DFT-LDA predicts that α-TiNBr (remark: without LO-TO splitting) has a maximum zone-center phonon frequency (no LO-TO splitting) of 671 cm-1. PET-MAD-S 1.6 (machine-learned potential) gives Ge2Si [Imm2, #44] (under 4 GPa pressure) (remark: without LO-TO splitting) a maximum zone-center phonon frequency (no LO-TO splitting) of 425 cm-1. PET-OMAD-S (machine-learned potential) predicts that HgInGaTe4 (mercury indium gallium telluride) [I-4, #82] (remark: without LO-TO splitting) has a maximum zone-center phonon frequency (no LO-TO splitting) of 199 cm-1. DFT (PBEsol) gives SrTiO3 [Amm2] (at 1.5 GPa) (remark: without LO-TO splitting) a maximum zone-center phonon frequency (no LO-TO splitting) of 545 cm-1. Experimentally, SrTiO3 (cubic perovskite, Pm-3m) at ambient pressure has a highest zone-centre phonon of 546 cm⁻¹ (earlier experimental reports). PET-OMat-S (machine-learned potential) predicts that InPGe [P6_3/mmc, #194] (remark: doubtful: it relaxed to a cell whose proportions differ from the given one's by over 8%; without LO-TO splitting) has a maximum zone-center phonon frequency (no LO-TO splitting) of 221 cm-1. GFN1-xTB (tight binding) gives zinc-blende GaP [F-43m, #216] (remark: without LO-TO splitting) a maximum zone-center phonon frequency (no LO-TO splitting) of 300 cm-1. In experiments on GaP (F-43m), the highest zone-centre phonon is 367.3 cm⁻¹ (zinc blende, 300 K, Raman scattering). MACE-MPA-0 (machine-learned potential) gives BaSrGe2O6 [P4/mmm] (remark: without LO-TO splitting) a maximum zone-center phonon frequency (no LO-TO splitting) of 617 cm-1. PET-OMat-S+D3(BJ) (machine-learned potential) gives ScSb3Se3Te3 [R3m, #160] (remark: without LO-TO splitting) a maximum zone-center phonon frequency (no LO-TO splitting) of 255 cm-1. PET-OMat-S (machine-learned potential) gives HfCrN2 (hafnium chromium nitride) [P-6m2, #187] (remark: without LO-TO splitting) a maximum zone-center phonon frequency (no LO-TO splitting) of 603 cm-1. MACE-MPA-0 (machine-learned potential) predicts that In3GaP4 [Cmmm] (remark: without LO-TO splitting) has a maximum zone-center phonon frequency (no LO-TO splitting) of 266 cm-1. PET-MAD-S 1.6 (machine-learned potential) gives KScO2 (potassium scandium oxide) [R-3m, #166] (+1.5% axial strain in the [1-100] direction) (remark: without LO-TO splitting) a maximum zone-center phonon frequency (no LO-TO splitting) of 512 cm-1. EAM (force field) predicts that ordered W0.375Mo0.625 [C2, #5] (remark: without LO-TO splitting) has a maximum zone-center phonon frequency (no LO-TO splitting) of 278 cm-1. PBE+D3(BJ) predicts that Mg2CaCl6 (magnesium calcium chloride) [C2/m, #12] (remark: without LO-TO splitting) has a maximum zone-center phonon frequency (no LO-TO splitting) of 346 cm-1. DFT (PBEsol) predicts that marcasite-type FeP2 ((001) in-plane biaxial strain of +3%) (remark: without LO-TO splitting) has a maximum zone-center phonon frequency (no LO-TO splitting) of 451 cm-1. PBEsol+D3(BJ) gives diamond (C) ((110) in-plane biaxial strain of +1%) (remark: without LO-TO splitting) a maximum zone-center phonon frequency (no LO-TO splitting) of 1311 cm-1. In experiments on unstrained C (diamond, Fd-3m), the highest zone-centre phonon is 1332 cm⁻¹ (single crystal, T2g, Raman). DFT (PBE) predicts that rock-salt YSe ((001)-plane biaxial strain: -3%, cell clamped out of plane) (remark: without LO-TO splitting) has a maximum zone-center phonon frequency (no LO-TO splitting) of 238 cm-1.